Calculated properties

crystal & symmetry & theory & result & observed \\
\hline
LuThIr4 & F-43m & DFT (r2SCAN) & bulk elastic modulus 221 GPa & - \\
cobalt arsenide (CoAs) & Pnma, No. 62 & DFT-PBEsol & calculated band-gap energy 0.00 eV & band gap 0 eV (a metal, no gap) \\
Mo15Sn3Se19 & P21/m, No. 11 & DFT (r2SCAN) & bulk elastic modulus 43 GPa & - \\
Ta16InSc15O64 & C2, No. 5 & DFT (r2SCAN) & average volume per atom 11.7 Å³ per atom & - \\